Computed values

| Formula | Symmetry | System | Theory | Remark | Result | expt. |
|---|---|---|---|---|---|---|
| La$_{4}$N$_{2}$Se$_{3}$ | No. 58 | - | PBE | - | calculated band gap 1.13 eV | - |
| PdSiAs | No. 216 | - | LDA | - | density of states within about 0.2 eV of the Fermi level 0.523 states/eV per atom; mean Fermi velocity 6.885 10⁵ m/s | - |
| ordered GaSe$_{0.25}$S$_{0.75}$ | - | 2D sheet, +0.8% in-plane uniaxial strain perpendicular to the shortest lattice vector | r2SCAN | doubtful | ionization energy 6.34 eV | - |
| CdSnSSe | - | 2D sheet | LDA | - | mean distance to the nearest neighbour 2.540 Å; height between the outermost atoms 2.689 Å; lattice constant a 4.106 Å; lattice constant b 4.198 Å | - |
| thortveitite-type Cd$_{2}$As$_{2}$O$_{7}$ | - | - | PBEsol | - | volume 14.0 Å³ per atom | volume 13.55 Å³/atom (293 K, diffraction) |
| Sb2Se3 | - | sheet | PBE+D3(BJ) | - | ionization energy 5.38 eV | - |
| SnNiPt | No. 194 | pressure: 10 GPa | PBE | - | density of states at the Fermi level 0.448 states/eV per atom | - |
| MgZnO2 | R-3m | +1% biaxial strain in the (0001) plane | rigid-ion Morse (force field) | - | energy relative to the unstrained cell 2.076 meV/atom; mean in-plane stress, positive in tension 3.532 GPa | - |
| AgInGa2 | C2/m | - | AM05 | - | formation energy 0.02 eV per atom | - |
| ordered Sn$_{0.4}$Ge$_{0.6}$S$_{0.2}$Se$_{0.8}$ | No. 8 | - | r2SCAN | - | volume 25.0 Å³ per atom | - |
| HgSiNP | No. 156 | ε = +1.5% along [11$\bar{2}$0], all other strain components zero | PET-OMat-S (machine-learned potential) | without LO-TO splitting | highest zone-center phonon 920 cm⁻¹ | - |
| SnZnO$_{3}$ | No. 148 | constrained to the ZnGeO$_{3}$ lattice | PET-MAD-S 1.6 (machine-learned potential) | - | bulk modulus 318 GPa | - |